formula & space group & case & functional & calculated bandgap [eV] & measured \\
\hline
ordered Cd0.875Zn0.125S & P3m1 & - & HSE06@PBE & 2.18 & - \\
ordered Sn0.5Ge0.5Si2P4 & Pm & - & PBE & 0.00 & - \\
rock-salt CaTe & Fm-3m & +2% uniaxial strain along [001], other dimensions held & HSE06@PBE & 2.38 & unstrained CaTe (Fm-3m): optical gap = 4.1 eV \\
Ba2TiSnO6 & P4/mmm & +1% biaxial strain in (001), no Poisson relaxation & LDA & 1.77 & - \\